We ran MACE-MPA-0 (machine-learned potential) on Ta2O5 in I4/mmm (at 5 GPa) and found that its volume is 18.3 Å³/atom. Experimentally, Ta2O5 (Pmmm) at ambient pressure has a volume of 12.73 Å³/atom (diffraction).

When TiTa2C3 in Cmcm is calculated with PBEsol, the formation energy is -0.80 eV/atom.